Pt2Ge3 (Pnma) | DFT (r2SCAN) | atomic volume: 17.6 Å³/atom
(301)-oriented Cu₈As surface (I4/mmm) | RPBE | adsorption energy of intact O₂ (RPBE): -0.36 eV
Bi₄HgSe₇ (C2/m) | r²SCAN+rVV10 | formation enthalpy: -0.39 eV atom⁻¹
(130)-oriented Ti₂GeO₆ surface (Ibam) | r²SCAN+rVV10 | E_surf: 0.93 J m⁻²
β-nickel(II) oxalate | r²SCAN+U | formation enthalpy: -1.30 eV atom⁻¹; vs measured: formation enthalpy -857.1 kJ/mol, or -1.269 eV/atom (National Bureau of Standards tables' recommended value)
Hg₂CdTe₂Se (Cmc2₁) | r²SCAN+rVV10 | shear modulus: 13 GPa | Young modulus: 35 GPa
Mg4CdFe3P16O48 (P-1) | r²SCAN+U (remark: the magnetic order is undecided) | site magnetic moment (max.): 3.48 Bohr magnetons | saturation magnetisation μ_0M_s: 0.05 T | energetic preference for ferromagnetism over the lowest-lying alternative ordering: -1 meV per magnetic atom
(10-1)-oriented Ba₂SiTe₄ surface (P2₁/m) | r²SCAN+rVV10 | valence band maximum below the vacuum level: 4.16 eV
Y₂Rh₃Al₉ (Cmcm) | BEEF-vdW | total magnetic moment per atom: 0.00 μ_B/atom
Ti₁₅IrSi₁₆ (Cm) | DFT (r2SCAN) | total magnetic moment per atom: 0.00 μ_B/atom
MoB (molybdenum monoboride) (P-6m2) | DFT (r2SCAN) | mass density: 7.81 g cm⁻³ | cohesive energy of the solid: 5.82 eV atom⁻¹ | density of states at the Fermi level: 0.853 per eV per atom; vs measured: MoB (phase not stated): density 8.8 g/cm³ (X-ray)
(201)-oriented ZrTa₃C₄ surface (Cmmm) | DFT (r2SCAN) | work function φ: 3.35 eV
Tl₂Se₂S (Cmc2₁) | hybrid DFT (HSE06) | theoretical minimum direct band gap: 1.17 eV | theoretical E_gap with SO coupling: 0.78 eV
Tm₂GaTe (Cmcm) | DFT (r2SCAN) | shear modulus: 45 GPa | Young modulus: 111 GPa
CaNb₃O₆ (Immm) | DFT (r2SCAN) | mass density: 5.65 g cm⁻³ | decomposition energy ΔE_d (compound minus competing phases): 12 meV per atom | cohesive energy of the solid: 6.72 eV atom⁻¹
Zr₅Al₃N (P6₃/mcm) | DFT (PBEsol) | total magnetic moment per atom: 0.00 μ_B/atom
BaZrTe3 (Pnma) | DFT (r2SCAN) | total magnetic moment per atom: 0.00 μ_B/atom
La₂Sn₅ (Cmmm) | r²SCAN+rVV10 | theoretical energy gap: 0.00 eV
(100)-oriented NaGaTe₂ surface (I4/mcm) | DFT (r2SCAN) (remark: on (100), C next to Ga, H to Te) | r2SCAN CH₄* dissociation barrier: 2.57 eV | dissociative adsorption barrier of gas-phase CH₄ (r2SCAN): 2.486 eV | E_ads(dissociated CH₄, adjacent fragments, r2SCAN): 1.79 eV | CH₄ dissociation TS energy (r2SCAN): 2.49 eV
β-CuSCN (R3m), (11-20) surface | DFT (r2SCAN) | E_surf: 0.12 J m⁻²
trirutile cobalt tantalate | DFT (r2SCAN) | formation enthalpy: -2.69 eV atom⁻¹
ilmenite-type magnesium metagermanate (R-3) | HSE06 with spin-orbit coupling where it matters, over all directions | average electron effective mass: 0.36 mₑ
Ba₆Sc₂Al₄O₁₅ (Cc) | DFT (r2SCAN) | theoretical energy gap: 4.29 eV
α-SrSiO3 (C2/c) | r²SCAN+rVV10, with faces that a learned potential relaxed and DFT didn't | energy of formation of a 5 nm nanocrystal based on surface slabs optimised with an ML potential instead of DFT: -3.197 eV atom⁻¹
(100)-oriented ErNiSn surface (Pnma), ISPIN = 1 | DFT (r2SCAN) | E_surf: 1.42 J m⁻²
CdZn₄Te₄S (Imm2), Li at an interstitial site (Liᵢ) | DFT (r2SCAN) | relaxation volume of one Li interstitial: 19.4 Å³ | Δμ_tot of the cell upon incorporation of a single Li atom: 0.00 Bohr magnetons
kesterite-type copper magnesium tin selenide | r²SCAN+rVV10, without spin-orbit coupling, averaged at 300 K, over all directions | ⟨m_h*⟩: 0.89 mₑ
CaPtO₃ (Cmcm) | r²SCAN+rVV10 | formation enthalpy: -1.86 eV atom⁻¹
(001)-oriented Tc₂Ge surface (I4/mmm) | DFT (r2SCAN) | work function φ: 4.82 eV
PuGa4 (Imma) | DFT (r2SCAN) | formation enthalpy: -0.38 eV atom⁻¹
Ba5Ga5Sb (P-6m2) | DFT (r2SCAN) | mass density: 5.65 g cm⁻³ | decomposition energy ΔE_d (compound minus competing phases): 16 meV per atom | cohesive energy of the solid: 3.15 eV atom⁻¹ | density of states at the Fermi level: 0.23 per eV per atom
natrite (soda ash) | DFT (r2SCAN) | total magnetic moment per atom: 0.00 μ_B/atom